Computed values

formula & symmetry & case & functional & remark & result & observed \\
\hline
VSn2S6 & R-3 & on the lattice of ZrSn2S6 & r2SCAN+rVV10 & - & density of states within about 0.2 eV of the Fermi energy 0.383 states/eV per atom & - \\
HfZrRuZn & I4/mmm & - & DFT (PBEsol) & - & G$_{H}$ 63.69 GPa; Young's modulus (Voigt–Reuss–Hill average) 168.0 GPa; elastic stiffness coefficient c$_{11}$ 260.4 GPa; elastic stiffness coefficient c$_{12}$ 105.0 GPa; elastic stiffness coefficient c$_{13}$ 121.0 GPa; elastic stiffness coefficient c$_{33}$ 188.0 GPa & - \\
TbGeBi & Cmcm & - & DFT (r2SCAN) & - & density of states within about 0.2 eV of the Fermi energy 0.470 states/eV per atom; near-E$_{F}$ spin polarization -25.73 %; maximum local spin moment 5.967 μB & - \\
Sr$_{2}$ScAuO$_{6}$ & Fm-3m & - & DFT (PBEsol) & - & atomic volume 12.8 Å3/atom & - \\
GaAlSe$_{3}$ & Cc & lattice parameters set to GaAlS$_{3}$ values & GW (G0W0@r2SCAN) & - & calculated electronic band gap 2.54 eV & - \\
NbRu2Al & Fm-3m & +0.5% uniaxial strain along [111] & DFT (PBEsol) & - & density of states within about 0.2 eV of the Fermi energy 0.081 states/eV per atom; strain energy E$_{s}$ 0.331 meV per atom; uniaxial stress (tension positive) 1.499 GPa & - \\
kawazulite (Bi$_{2}$Te$_{2}$Se) & - & uniaxial strain ε = -3% along [1-100] & evGW@r2SCAN & - & calculated minimum vertical band gap 0.755 eV & unstrained Bi2Te2Se (kawazulite, rhombohedral tetradymite-type, R-3m): band gap 0.3 eV (single crystal, 295 K, infrared reflectance with Kramers-Kronig analysis) \\
LaCu$_{2}$Zn$_{2}$ & I4/mmm & biaxially strained by +2% in the (110) plane & hybrid DFT (HSE06) & - & calculated electronic band gap 0.00 eV & - \\
ZrAl3-type Pd$_{3}$In & I4/mmm & - & r2SCAN+SOC & - & density of states within about 0.2 eV of the Fermi energy 0.302 states/eV per atom & - \\
ordered MgS$_{0.25}$Te$_{0.5}$Se$_{0.25}$ & Pm & - & vdW-DF-C09 & - & electron band mass 0.21 m_0 & - \\
Ta$_{2}$WGe$_{2}$Si$_{4}$ & C222 & - & DFT (PBEsol) & - & heat of formation -0.39 eV/atom & - \\
PtAlSn & F-43m & - & DFT (r2SCAN) & without LO-TO splitting & highest phonon wavenumber at q = 0 (without LO–TO splitting) 221 cm^-1 & - \\
BaSr$_{3}$AsSbBr$_{2}$ & Pm & - & DFT (r2SCAN) & - & direction-averaged optical dielectric constant 5.396; direction-averaged n(0) 2.323 & - \\
Ga$_{6}$P$_{3}$As$_{2}$Sb & P-4m2 & lattice parameters set to In$_{6}$P$_{3}$As$_{2}$Sb values & hybrid DFT (HSE06) & - & calculated electronic band gap 0.00 eV & - \\
rock-salt YN & - & uniaxial strain ε = -1.5% along [001] & hybrid DFT (HSE06) & - & lowest zone-centre optic mode frequency (negative when imaginary) 180.5 cm^-1 & - \\
CdPb$_{3}$S$_{4}$ & Pm-3m & - & DFT (PBEsol) & - & calculated electronic band gap 0.00 eV & - \\